TiSiC2 (space group P3m1), -1.5% biaxial strain in the (11-20) plane by DFT (PBEsol) => a-axis lattice constant 3.167 Å, c lattice constant 20.73 Å, crystal density 3.640 g/cc, mean distance to the closest neighbouring atom 1.915 Å, shortest bond length from Ti to its first coordination sphere 1.957 Å, maximum first-shell bond length around titanium 2.065 Å
SmLa (space group #123) by DFT (PBEsol) => a-axis lattice constant 3.622 Å, c lattice constant 5.066 Å, crystal density 7.227 g/cc, mean distance to the closest neighbouring atom 3.602 Å
LiNbS3 (space group #148) by DFT (PBEsol) => a-axis lattice constant 6.144 Å, c lattice constant 17.33 Å, crystal density 3.446 g/cc, mean distance to the closest neighbouring atom 2.368 Å, shortest bond length from S to its first coordination sphere 2.332 Å, maximum first-shell bond length around sulfur 2.592 Å
RuPtNi2Ge4 (space group #6), -1.2% equibiaxial strain in (001) by DFT (PBEsol) => a-axis lattice constant 5.305 Å, b-axis length 3.503 Å, c lattice constant 6.166 Å, crystal density 10.20 g/cc, mean distance to the closest neighbouring atom 2.402 Å, shortest bond length from Ni to its first coordination sphere 2.404 Å
In4Ga3AlN8 (space group P3m1), -0.5% biaxial strain in the (11-20) plane by r2SCAN meta-GGA => a-axis lattice constant 3.345 Å, c lattice constant 21.85 Å, crystal density 6.307 g/cc, mean distance to the closest neighbouring atom 2.007 Å, shortest bond length from Ga to its first coordination sphere 1.925 Å, maximum first-shell bond length around gallium 2.026 Å
SrAuSi3 (space group I4mm), +0.75% biaxial strain in the (001) plane by DFT (PBEsol) => a-axis lattice constant 4.413 Å, c lattice constant 9.831 Å, crystal density 6.399 g/cc, mean distance to the closest neighbouring atom 2.651 Å, shortest bond length from Si to its first coordination sphere 2.490 Å, maximum first-shell bond length around silicon 2.524 Å; vs measured: unstrained SrAuSi3 (I4mm): a = 4.409, c = 9.947 Å
NbW2Mo3 (space group #12), -1.6% equibiaxial strain in (001) by DFT-LDA => a-axis lattice constant 9.782 Å, b-axis length 3.087 Å, c lattice constant 6.336 Å, crystal density 13.65 g/cc, mean distance to the closest neighbouring atom 2.678 Å, shortest bond length from Mo to its first coordination sphere 2.670 Å
wurtzite InAs (space group P63mc), +1% biaxial strain in the (11-20) plane by DFT (PBEsol) => a-axis lattice constant 4.322 Å, c lattice constant 7.133 Å, crystal density 5.510 g/cc, mean distance to the closest neighbouring atom 2.642 Å, shortest bond length from As to its first coordination sphere 2.642 Å, maximum first-shell bond length around arsenic 2.661 Å; vs measured: unstrained InAs (F-43m): density = 5.66 g/cm³ (given as specific gravity); unstrained InAs (wurtzite, P63mc): a = 4.274 Å
ScAlO3 (space group #160) by r2SCAN meta-GGA => a-axis lattice constant 5.134 Å, c lattice constant 6.600 Å, crystal density 3.966 g/cc, mean distance to the closest neighbouring atom 1.866 Å; vs measured: ScAlO3 (perovskite, Pnma): density = 4.28 g/cm³
InGaZnO4 (space group Imma) by DFT (PBEsol) => a-axis lattice constant 6.048 Å, b-axis length 6.187 Å, c lattice constant 8.656 Å, crystal density 6.437 g/cc, mean distance to the closest neighbouring atom 2.022 Å; vs measured: InGaZnO4 (R-3m): density = 6.1 g/cm³ (single crystal, epitaxial film, X-ray reflectivity)
ZrTi2VSi4 (space group Pmmm), at 6 GPa by r2SCAN meta-GGA => a-axis lattice constant 3.565 Å, b-axis length 4.245 Å, c lattice constant 7.550 Å, crystal density 5.090 g/cc, mean distance to the closest neighbouring atom 2.559 Å, shortest bond length from Si to its first coordination sphere 2.515 Å
Fe2Co3Pt (space group #65), +0.8% equibiaxial strain in (100) by DFT (PBEsol) => a-axis lattice constant 4.082 Å, b-axis length 12.26 Å, c lattice constant 2.826 Å, crystal density 11.36 g/cc, mean distance to the closest neighbouring atom 2.425 Å, shortest bond length from Pt to its first coordination sphere 2.482 Å
LaMn12B6 (space group R-3m) by DFT (PBE) => a-axis lattice constant 9.603 Å, c lattice constant 7.542 Å
Sr2Mn17C3 (space group #166) by DFT (PBE) => a-axis lattice constant 8.729 Å, c lattice constant 12.50 Å
CoPt2Al (space group P3m1), at 10 GPa by DFT (PBEsol) => a-axis lattice constant 2.709 Å, c lattice constant 8.246 Å, crystal density 15.08 g/cc, mean distance to the closest neighbouring atom 2.475 Å
ordered Zr0.5Ti0.5N (space group #166), +3% equibiaxial strain in (0001) by DFT (PBEsol) => a-axis lattice constant 3.196 Å, c lattice constant 29.68 Å, crystal density 6.340 g/cc, mean distance to the closest neighbouring atom 2.209 Å, shortest bond length from N to its first coordination sphere 2.168 Å, maximum first-shell bond length around nitrogen 2.273 Å
hcp Cu, +1.2% equibiaxial strain in (11-20) by DFT (PBEsol) => a-axis lattice constant 2.540 Å, c lattice constant 4.168 Å, crystal density 9.165 g/cc, mean distance to the closest neighbouring atom 2.497 Å, shortest bond length from Cu to its first coordination sphere 2.497 Å, maximum first-shell bond length around copper 2.546 Å; vs measured: unstrained Cu (fcc, Fm-3m): density = 8.9 g/cm³
ordered CdS0.5Se0.25Te0.25 (space group #8), -2% equibiaxial strain in (001) by r2SCAN meta-GGA => a-axis lattice constant 15.64 Å, b-axis length 4.249 Å, c lattice constant 7.556 Å, crystal density 5.323 g/cc, mean distance to the closest neighbouring atom 2.592 Å, shortest bond length from Se to its first coordination sphere 2.635 Å
beta-CuAlO2, +3% equibiaxial strain in (010) by DFT (PBEsol) => a-axis lattice constant 5.366 Å, b-axis length 6.133 Å, c lattice constant 5.455 Å, crystal density 4.533 g/cc, mean distance to the closest neighbouring atom 1.831 Å, shortest bond length from Al to its first coordination sphere 1.781 Å; vs measured: unstrained CuAlO2 (rhombohedral, R-3m): density = 5.104 g/cm³ (X-ray)
MoGeSi (space group #107), uniaxial strain ε = -1.5% along [001] by DFT (PBEsol) => a-axis lattice constant 3.255 Å, c lattice constant 7.892 Å, crystal density 7.810 g/cc, mean distance to the closest neighbouring atom 2.598 Å, shortest bond length from Mo to its first coordination sphere 2.623 Å, maximum first-shell bond length around molybdenum 2.685 Å
ordered Ta0.2Nb0.8C (space group #166), +1.5% equibiaxial strain in (0001) by DFT (PBE) => a-axis lattice constant 3.216 Å, c lattice constant 38.42 Å, crystal density 8.866 g/cc, mean distance to the closest neighbouring atom 2.251 Å, shortest bond length from C to its first coordination sphere 2.247 Å, maximum first-shell bond length around carbon 2.268 Å
rhombohedral LaFeO3 (space group R-3c) by DFT (PBEsol) => a-axis lattice constant 5.551 Å, c lattice constant 13.27 Å, crystal density 6.833 g/cc, mean distance to the closest neighbouring atom 2.065 Å, shortest bond length from La to its first coordination sphere 2.379 Å, maximum first-shell bond length around lanthanum 2.379 Å; vs measured: LaFeO3 (orthorhombic perovskite, Pbnm setting, Pnma): density = 6.656 g/cm³ (X-ray density)
Pt2NiCu3 (space group P-3m1) by DFT (PBE) => a-axis lattice constant 2.691 Å, c lattice constant 12.73 Å, crystal density 13.30 g/cc, mean distance to the closest neighbouring atom 2.597 Å, shortest bond length from Ni to its first coordination sphere 2.650 Å, maximum first-shell bond length around nickel 2.691 Å
Mg2InGa3O8 (space group R-3m) by DFT (PBEsol) => a-axis lattice constant 5.976 Å, c lattice constant 15.00 Å, crystal density 5.377 g/cc, mean distance to the closest neighbouring atom 2.005 Å, shortest bond length from Ga to its first coordination sphere 2.002 Å, maximum first-shell bond length around gallium 2.049 Å